V2WC3 in I4/mmm, #139; MACE-MPA-0 (machine-learned potential); G_H: 152.1 GPa; polycrystalline Young's modulus (Hill): 395.9 GPa; elastic stiffness coefficient c11: 546.6 GPa; elastic stiffness coefficient c12: 289.3 GPa; elastic stiffness coefficient c13: 173.6 GPa; elastic stiffness coefficient c33: 625.9 GPa
Al4PN3 in P-43m, #215; PET-MAD-S 1.6 (machine-learned potential); volume per atom: 12.6 A^3/atom
Al4Cl7 in R-3m, #166, at 4 GPa; PET-MAD-S 1.6 (machine-learned potential); volume per atom: 23.2 A^3/atom
TiTaRu2 in Fm-3m, #225; PBEsol (remark: without LO-TO splitting); ω_max(Γ): 219 cm-1
NaIO2F2 in Cmcm, #63, -1.2% biaxial strain in the (010) plane; PBEsol; lowest zone-center optical phonon frequency (negative if imaginary): 37.69 cm-1; mean electronic dielectric constant ε_∞: 2.851; mean long-wavelength refractive index: 1.688
GeSi2O6 in C222, +1.6% uniaxial strain along [001]; HSE06@PBE; calculated energy gap: 6.30 eV
B3NP2 in P3m1; LDA; electron band mass: 0.41 m_e
FePtPdNi in Pmmm, #47; PBE; calculated energy gap: 0.00 eV
Zn5S4Se in I-4m2, #119; PBEsol; volume per atom: 19.8 A^3/atom
Sr2ZrSnO6 in I4/m, #87, -1.6% biaxial strain in the (100) plane; MACE-MPA-0 (machine-learned potential); strain energy per atom: 6.697 meV atom⁻¹; average in-plane stress (σ_xx + σ_yy)/2 (tensile > 0): -4.898 GPa
Na in P63/mmc; r²SCAN; volume per atom: 37.6 A^3/atom; vs experiment: volume 37.81 Å³/atom (5 K, diffraction)
PbSb2S2Te2 in R3m; rev-vdW-DF2; density: 6.504 g/cm3; mean nearest-neighbour distance: 2.909 Å; lattice parameter a: 4.217 Å; c-axis length: 38.30 Å; mean Pb-site bond distance (CN = 6): 3.081 Å
Ni4Bi3Sb in P-6m2, #187, -1.5% uniaxial strain along [1-100]; PET-MAD-S 1.6 (machine-learned potential); strain energy per atom: 1.376 meV atom⁻¹; uniaxial stress (+ tensile, − compressive): -1.627 GPa
Al2PBr in R-3m, at 1 GPa; PBE; calculated energy gap: 0.00 eV
Ca3Mn2O7 in Cmcm, #63, -1.2% biaxial strain in the (001) plane; PBEsol; directionally averaged hole effective mass (harmonic mean): 2.235 m_e; maximum local spin moment: 2.602 Bohr magnetons; strain energy per atom: 3.693 meV atom⁻¹; average in-plane stress (σ_xx + σ_yy)/2 (tensile > 0): -4.254 GPa
TiSiO4 in P2, #3; PBEsol; formation energy per atom: -2.95 eV per atom
inverse spinel Co2SnO4 in Imma, #74; HSE03 (remark: not the ground state); net magnetic moment μ: 0.86 Bohr magnetons per atom
Ag2In in P63/mmc; PBE; calculated energy gap: 0.00 eV
orthorhombic KNbO3, started as Amm2; MACE-MPA-0 (machine-learned potential); energy relative to the R3m phase: 0.01 meV atom⁻¹
Zr2PbO3 in P-6m2, #187; PBEsol; DOS within ~0.2 eV of E_F: 0.549 states/eV per atom
SnGe2O6 in C222, #21; PBE0@PBE; calculated energy gap: 5.13 eV
SrGeN2 in P4/nmm, #129; AM05; lowest zone-center optical phonon frequency (negative if imaginary): 111.2 cm-1
CSi2O6 in C2, #5; PBEsol; mean C-site bond distance (CN = 4): 1.389 Å
CaMgHf2P4 in P4/mmm; PBE; formation energy per atom: -0.97 eV per atom